DFT results

Task: estimate the PBE result for the Nb1 O5 Ta1 (100) surface (Pmn2_1) (3.9 Å thick layer).
Answer: average nearest-neighbour interatomic distance 1.856 Å, separation of the film's two opposite outermost atomic planes 2.234 Å and shortest interatomic contact 1.827 Å

Task: estimate the r2SCAN+D3(BJ) result for a nanosheet of ordered In0.75Ga0.25Se (Pm) (1-layer-thick film) (remark: doubtful).
Answer: ionisation energy 6.31 eV

Q: What does PBE give for a nanosheet of Al4 Ga2 Se5 Te1 (remark: doubtful)?
A: The E_vac − E_CBM is 3.98 eV.

Task: estimate the PBE result for the (110) facet of indium(III) phosphide (InP) (4.2 Å thick layer).
Answer: average nearest-neighbour interatomic distance 2.507 Å, separation of the film's two opposite outermost atomic planes 2.576 Å and shortest interatomic contact 2.507 Å

Task: estimate the PBEsol result for Al1 As3 Ga2 In1 Sb1 (Cm) (remark: doubtful: it includes the strain energy of another functional's geometry).
Answer: formation enthalpy -0.24 eV per atom

Task: estimate the r2SCAN result for Sb substituting for As in omeiite (OsAs2) (Pnnm) (1 in 16).
Answer: theoretical widest gap in the density of states around EF 0.750 eV and theoretical electronic gap between occupied and empty levels 0.750 eV
When undoped OsAs2 (Pnnm) is measured, the optical gap is 0.9 eV (300 K, direct).

Task: estimate the WC result for the Rh1 Ru2 (001) surface (Cmcm) (10.7 Å thick layer).
Answer: theoretical band gap 0.00 eV

Q: What does SevenNet-0 (machine-learned potential) give for Ag1 H4 Na1 Pd1 (I-4m2)?
A: The mean atomic volume is 11.3 Å³ per atom.

Q: What does PBEsol give for a sulfur atom occupying a nitrogen lattice site (S_N) (site 2 of 4) in ordered Sc0.875Al0.125N (C2/m) (substitution level 1/16)?
A: The unit-cell parameter a is 13.76 Å, the lattice parameter b is 3.164 Å, the c is 10.47 Å, the mean distance between the dopant and its 6 nearest neighbours is 2.391 Å and the atomic volume change ΔΩ/Ω0 is 3.074 %.

Q: What does PBE give for the Hf1 O4 Sn1 (010) surface (Cmmm) (6.9 Å thick layer)?
A: The ionisation energy is 7.53 eV.

Task: estimate the PBEsol result for the Cr1 Ni3 (11-20) surface (P-6m2) (7.4 Å thick layer) (remark: doubtful).
Answer: surface energy γ 2.90 J m⁻²

Q: What does PBE give for a nanosheet of Ni3 O4 Sn1 (remark: doubtful)?
A: The electronic DOS in a window of about ±0.4 eV centered on the Fermi energy is 0.569 states/eV per atom.

Q: What does HSE06@PBE give for the (11-20) facet of aluminum nitride (AlN) (7.8 Å thick layer)?
A: The theoretical band gap is 4.02 eV.
As measured, bulk AlN (2H, P63mc) has a band gap of 6.2 eV (direct).

Q: What does PBEsol give for a zirconium atom occupying a titanium lattice site (Zr_Ti) in cubic STO (substitution level 1/8)?
A: The unit-cell parameter a is 3.923 Å, the mean distance between the dopant and its 6 nearest neighbours is 2.031 Å and the atomic volume change ΔΩ/Ω0 is 2.449 %.

Task: estimate the r2SCAN+rVV10 result for Heusler Ni2MnSn (Fm-3m).
Answer: electronic DOS in a window of about ±0.2 eV centered on the Fermi energy 0.503 states/eV per atom, ⟨vF⟩ 5.739 10⁵ m/s, spin polarization P close to the Fermi level -22.76 % and largest local spin magnetic moment μ_spin 3.833 Bohr magnetons

Task: estimate the PET-OMat-S (machine-learned potential) result for the C1 Ge1 Pb1 Si1 (11-20) surface (R3m) (7.6 Å thick layer).
Answer: surface energy γ 0.79 J m⁻²

Q: What does PET-OMAD-S (machine-learned potential) give for the Al3 Sn1 (100) surface (I4/mmm) (8.5 Å thick layer)?
A: The surface energy γ is 0.70 J m⁻².

Q: What does PBE give for L11 PtCu (R-3m)?
A: The unit-cell parameter a is 2.730 Å and the c is 12.95 Å.
In experiments on PtCu (R-3m), a = 2.7, c = 12.9 Å (L1_1 (rhombohedral, ordered)).

Q: What does PBEsol give for the rutile vanadium dioxide (100) surface (P4_2/mnm) (6.8 Å thick layer)?
A: The surface energy γ is 0.78 J m⁻².

Q: What does PBE give for the C4 Hf2 Mo1 Ti1 (010) surface (C2/m) (6.3 Å thick layer) (remark: doubtful: it includes the strain energy of another functional's geometry)?
A: The surface energy γ is 3.15 J m⁻².

Task: estimate the r2SCAN result for fluorite calcium fluoride.
Answer: unit-cell parameter a 5.439 Å, calculated density 3.223 g/cm3, average nearest-neighbour interatomic distance 2.355 Å and average distance between Ca and its 8 nearest neighbours 2.355 Å
In experiments on CaF2 (Fm-3m), a = 5.463 Å (fluorite type) and the density is 3.2 g/cm³ (fluorite).

Task: estimate the PBEsol result for the (0001) surface of Ni3S2 (R32) (4.7 Å film).
Answer: electronic DOS in a window of about ±0.2 eV centered on the Fermi energy 1.260 states/eV per atom

Q: What does BLYP give for a gallium atom occupying a silicon lattice site (Ga_Si) in ordered TiSi0.5Ge0.5 (Pmmm) (with 25% gallium)?
A: The electronic DOS in a window of about ±0.4 eV centered on the Fermi energy is 0.600 states/eV per atom.

Task: estimate the PBEsol result for a nanosheet of Ga1 In1 N1 Sb1 (Cm) (1-layer-thick film) (remark: doubtful).
Answer: electronic DOS in a window of about ±0.2 eV centered on the Fermi energy 0.217 states/eV per atom

Task: estimate the PBE result for W2MoSi6 (C222) (remark: without LO-TO splitting).
Answer: highest phonon wavenumber at q = 0 (without LO–TO splitting) 411 1/cm

Task: estimate the r2SCAN result for thallium gallium telluride (TlGaTe2) (I4/mcm).
Answer: mean atomic volume 31.8 Å³ per atom
As measured, it has a volume of 30.48 Å³/atom (diffraction).

Task: estimate the PBE result for the ordered Ga0.5Al0.5N (11-20) surface (P3m1) (6.3 Å thick layer) (remark: doubtful: it includes the strain energy of another functional's geometry).
Answer: surface energy γ 2.00 J m⁻²

Q: What does LDA give for InGaSbAs (P3m1)?
A: The unit-cell parameter a is 4.252 Å, the c is 7.091 Å, the calculated density is 5.701 g/cm3, the average nearest-neighbour interatomic distance is 2.585 Å and the shortest interatomic contact is 2.550 Å.

Task: estimate the r2SCAN+rVV10 result for Ag1 Al1 Au1 (R3m).
Answer: electronic DOS in a window of about ±0.2 eV centered on the Fermi energy 0.239 states/eV per atom and ⟨vF⟩ 11.08 10⁵ m/s

Task: estimate the r2SCAN result for a phosphorus atom occupying a silicon lattice site (P_Si) (site 1 of 3) in ordered Ge0.625Si0.375 (Cm) (with 8.33% phosphorus).
Answer: theoretical electronic gap between occupied and empty levels 0.000 eV

Task: estimate the optB88-vdW result for an iron atom occupying a gallium lattice site (Fe_Ga) (site 1 of 2) in ordered In0.5Ga0.5Se (P3m1) (substitution level 1/8) (remark: doubtful: the moment doesn't fit the electron count, so bands are partly filled on this k-mesh).
Answer: theoretical widest gap in the density of states around EF 0.343 eV and theoretical electronic gap between occupied and empty levels 0.000 eV

Task: estimate the SevenNet-0 (machine-learned potential) result for Co1 Fe1 Ni1 Pt1 (Pmmm).
Answer: modulus of rigidity (Hill average) 42.71 GPa, isotropic Young's modulus in the Voigt–Reuss–Hill (VRH) scheme 113.5 GPa and Poisson's ratio (Voigt–Reuss–Hill average) 0.329